r2SCAN meta-GGA predicts that a substitutional Ga impurity at the Si site (Ga_Si) (site 8 of 8) in ordered Hf1.5Ti1.5WSi4 in Pm (1 in every 16 substituted) has a cell parameter a of 6.542 angstrom, a unit cell dimension b of 3.733 angstrom, a c lattice constant of 10.09 angstrom, an average nearest-neighbor distance at the 9-coordinate dopant site of 2.653 angstrom and a volume change per atom of 0.545 %.
GGA-PBEsol predicts that Al5NAs3Sb in P1 has a cell parameter a of 3.877 angstrom, a unit cell dimension b of 5.401 angstrom and a c lattice constant of 10.40 angstrom.
r2SCAN meta-GGA predicts that a substitutional Hg impurity at the In site (Hg_In) (next to 2 Sb and 2 Te) in AgIn3Sb2Te2 in P-4m2 (1 in every 12 substituted) has a cell parameter a of 4.590 angstrom, a c lattice constant of 13.12 angstrom, an average nearest-neighbor distance at the 4-coordinate dopant site of 2.822 angstrom and a volume change per atom of -0.362 %.
r2SCAN meta-GGA gives Ti8ZnSb2 in C2/m a cell parameter a of 14.94 angstrom, a unit cell dimension b of 4.016 angstrom, a c lattice constant of 6.940 angstrom, a ρ_calc of 5.925 g/cc, an average nearest-neighbor distance of 2.773 angstrom and an interaxial angle β in the conventional cell of 111.4 °.
r2SCAN meta-GGA predicts that Sr4BiBr5 in C2/m has a cell parameter a of 19.68 angstrom, a unit cell dimension b of 4.676 angstrom and a c lattice constant of 8.994 angstrom.
r2SCAN meta-GGA predicts that CaZn2GaSi in I-4m2 has a cell parameter a of 4.047 angstrom and a c lattice constant of 11.11 angstrom.
r2SCAN meta-GGA gives a substitutional Cd impurity at the Sn site (Cd_Sn) (site 1 of 2) in Mn2FeSn3 in Cmmm (1 in every 18 substituted) a cell parameter a of 5.538 angstrom, a unit cell dimension b of 9.293 angstrom, a c lattice constant of 4.556 angstrom, an average nearest-neighbor distance at the 6-coordinate dopant site of 2.745 angstrom and a volume change per atom of 0.416 %.
r2SCAN meta-GGA predicts that MnAu2Zn in Fm-3m has a cell parameter a of 6.352 angstrom, a ρ_calc of 13.33 g/cc, an average nearest-neighbor distance of 2.750 angstrom and a closest atom–atom distance of 2.750 angstrom.
r2SCAN meta-GGA predicts that a substitutional Ag impurity at the Cd site (Ag_Cd) in CdSnAsSb in Cc (1 in every 8 substituted) has a cell parameter a of 8.975 angstrom, a unit cell dimension b of 8.980 angstrom, a c lattice constant of 7.595 angstrom, an average nearest-neighbor distance at the 4-coordinate dopant site of 2.651 angstrom and a volume change per atom of -0.844 %.
r2SCAN meta-GGA gives a substitutional Si impurity at the P site (Si_P) in strontium borophosphate in P31 (1 in every 9 substituted) a cell parameter a of 6.878 angstrom, a c lattice constant of 6.803 angstrom, an average nearest-neighbor distance at the 4-coordinate dopant site of 1.624 angstrom and a volume change per atom of 0.408 %.
r2SCAN+D3(BJ) gives Bi2TeO5 in Aem2 a cell parameter a of 11.57 angstrom, a unit cell dimension b of 16.46 angstrom and a c lattice constant of 5.504 angstrom. Experiment gives Bi2TeO5 (Aem2) a = 11.602, b = 16.461, c = 5.523 Å (diffraction, on the paper's own axes).
HSE06 hybrid DFT gives a substitutional Co impurity at the Fe site (Co_Fe) in iron(III) titanate in C2/c (1 in every 8 substituted) a cell parameter a of 10.13 angstrom, a unit cell dimension b of 5.008 angstrom, a c lattice constant of 7.009 angstrom, an average nearest-neighbor distance at the 6-coordinate dopant site of 2.019 angstrom and a volume change per atom of -0.230 %.
r2SCAN meta-GGA predicts that a substitutional Lu impurity at the Ti site (Lu_Ti) in TiCr2 in Fd-3m (1 in every 8 substituted) has a cell parameter a of 6.871 angstrom, an average nearest-neighbor distance at the 16-coordinate dopant site of 2.915 angstrom and a volume change per atom of 2.153 %.
r2SCAN meta-GGA predicts that a substitutional F impurity at the N site (F_N) in w-indium(III) nitride (1 in every 18 substituted) has a cell parameter a of 3.565 angstrom, a c lattice constant of 5.781 angstrom, an average nearest-neighbor distance at the 4-coordinate dopant site of 2.365 angstrom and a volume change per atom of 2.018 %.
r2SCAN meta-GGA predicts that ZrTi2TaGe2 in P4mm has a cell parameter a of 3.722 angstrom and a c lattice constant of 7.390 angstrom.
r2SCAN meta-GGA gives a substitutional Sb impurity at the Ir site (Sb_Ir) in Ca4IrO6 in R-3c (1 in every 4 substituted) a cell parameter a of 9.352 angstrom, a c lattice constant of 11.20 angstrom, an average nearest-neighbor distance at the 6-coordinate dopant site of 1.991 angstrom and a volume change per atom of 1.200 %.
r2SCAN meta-GGA predicts that ordered PbSe0.8Te0.2 in Immm has a cell parameter a of 4.416 angstrom, a unit cell dimension b of 6.267 angstrom, a c lattice constant of 22.09 angstrom, a ρ_calc of 8.037 g/cc, an average nearest-neighbor distance of 3.090 angstrom and a closest atom–atom distance of 3.069 angstrom.
r2SCAN meta-GGA predicts that a substitutional Cu impurity at the Zn site (Cu_Zn) (4-fold site) in Sr3Pt4Zn4 in C2/m (1 in every 12 substituted) has a cell parameter a of 6.075 angstrom, a unit cell dimension b of 25.92 angstrom, a c lattice constant of 4.301 angstrom, an average nearest-neighbor distance at the 4-coordinate dopant site of 2.560 angstrom and a volume change per atom of -0.444 %.
r2SCAN meta-GGA gives a substitutional Zn impurity at the Mg site (Zn_Mg) in AlB2-type magnesium diboride (1 in every 24 substituted) a cell parameter a of 3.069 angstrom, a c lattice constant of 3.499 angstrom, an average nearest-neighbor distance at the 12-coordinate dopant site of 2.488 angstrom and a volume change per atom of -0.268 %.
r2SCAN meta-GGA predicts that a substitutional Al impurity at the Ge site (Al_Ge) in ordered Hf0.5Ti4.5Ge3 in P312 (1 in every 12 substituted) has a cell parameter a of 7.609 angstrom, a c lattice constant of 5.271 angstrom, an average nearest-neighbor distance at the 11-coordinate dopant site of 2.791 angstrom and a volume change per atom of 0.385 %.
r2SCAN meta-GGA gives a substitutional Cd impurity at the vanadium site (Cd_V) in VPd3 in Pm-3m (1 in every 8 substituted) a cell parameter a of 3.889 angstrom, an average nearest-neighbor distance at the 12-coordinate dopant site of 2.811 angstrom and a volume change per atom of 0.566 %.
r2SCAN meta-GGA predicts that Ti substituting for Sc (site 2 of 2) in Sc6SiSe3S2 in C2/m (1 in 18) has a cell parameter a of 6.549 angstrom, a unit cell dimension b of 11.35 angstrom, a c lattice constant of 6.638 angstrom, an average nearest-neighbor distance at the 6-coordinate dopant site of 2.657 angstrom and a volume change per atom of -0.747 %.
r2SCAN meta-GGA predicts that a substitutional Pt impurity at the Cu site (Pt_Cu) in chalcopyrite copper gallium selenide (10% Pt-doped) has a cell parameter a of 5.648 angstrom, a c lattice constant of 11.01 angstrom, an average nearest-neighbor distance at the 4-coordinate dopant site of 2.479 angstrom and a volume change per atom of 0.651 %.
r2SCAN meta-GGA predicts that Ru substituting for Ta (10-fold site) in Ta2Si in Pnma (1 in 16) has a cell parameter a of 6.747 angstrom, a unit cell dimension b of 3.470 angstrom, a c lattice constant of 8.217 angstrom, an average nearest-neighbor distance at the 10-coordinate dopant site of 2.769 angstrom and a volume change per atom of -1.219 %.
r2SCAN meta-GGA predicts that a substitutional Mn impurity at the vanadium site (Mn_V) in C15 TaV2 (1 in every 16 substituted) has a cell parameter a of 7.081 angstrom, an average nearest-neighbor distance at the 6-coordinate dopant site of 2.444 angstrom and a volume change per atom of -0.900 %.
r2SCAN meta-GGA gives a substitutional Ge impurity at the Sb site (Ge_Sb) (6-fold site) in Sb4Te3 in R-3m (1 in every 28 substituted) a cell parameter a of 4.296 angstrom, a c lattice constant of 43.50 angstrom, an average nearest-neighbor distance at the 6-coordinate dopant site of 3.039 angstrom and a volume change per atom of -0.717 %.
r2SCAN meta-GGA gives a substitutional Sn impurity at the Al site (Sn_Al) (next to 3 As and 1 Sb) in ordered Ga0.4Al0.6As0.4Sb0.6 in R3m (1 in every 12 substituted) a cell parameter a of 4.257 angstrom, a c lattice constant of 51.76 angstrom, an average nearest-neighbor distance at the 4-coordinate dopant site of 2.760 angstrom and a volume change per atom of 1.607 %.
r2SCAN meta-GGA gives Sc2RuNi in Fm-3m a cell parameter a of 6.337 angstrom.
r2SCAN meta-GGA predicts that Ni substituting for Co in Mn2CoB2 in Cmmm (1 in 6) has a cell parameter a of 2.936 angstrom, a unit cell dimension b of 10.56 angstrom, a c lattice constant of 2.976 angstrom, an average nearest-neighbor distance at the 2-coordinate dopant site of 2.144 angstrom and a volume change per atom of 0.562 %.
r2SCAN meta-GGA gives a substitutional Au impurity at the Zn site (Au_Zn) (site 4 of 5) in Sr2PtZn7 in C222 (1 in every 21 substituted) a cell parameter a of 5.989 angstrom, a unit cell dimension b of 6.124 angstrom, a c lattice constant of 10.82 angstrom, an average nearest-neighbor distance at the 5-coordinate dopant site of 2.652 angstrom and a volume change per atom of 0.528 %.
HSE06 hybrid DFT predicts that InSeO3F in P21/m has a cell parameter a of 4.250 angstrom, a unit cell dimension b of 6.765 angstrom, a c lattice constant of 6.326 angstrom, a ρ_calc of 4.785 g/cc, an average nearest-neighbor distance of 1.830 angstrom and an interaxial angle β in the conventional cell of 95.65 °.
r2SCAN meta-GGA gives Mo6ScCo17 in C2 a cell parameter a of 9.677 angstrom, a unit cell dimension b of 8.797 angstrom and a c lattice constant of 6.563 angstrom.